DFT results

- β-manganese dioxide (space group P4₂/mnm): MACE-MPA-0 (machine-learned potential) volume 9.8 Å³ per atom; vs measured: volume = 9.25 Å³/atom (diffraction)
- tetragonal CaPbAl₄Se₈ (space group P422): revPBE (remark: doubtful: it includes the strain energy of another functional's geometry) formation energy -1.05 eV per atom